PrFe2Si2 (I4/mmm): calculated and measured properties

Lattice constant c
- calculated, DFT-PBEsol: 9.421 Å
- experiment: 10.026 Å (diffraction)

Volume
- calculated, DFT-PBEsol: 14.76 Å³/atom
- calculated, PET-OMat-S (machine-learned potential): 15.94 Å³/atom
- calculated, DFT-PBE: 15.99 Å³/atom
- calculated, DFT (r2SCAN): 16.76 Å³/atom
- experiment: 16.21 Å³/atom (diffraction)

Lattice constant a
- calculated, DFT-PBEsol: 3.958 Å
- experiment: 4.021 Å (diffraction)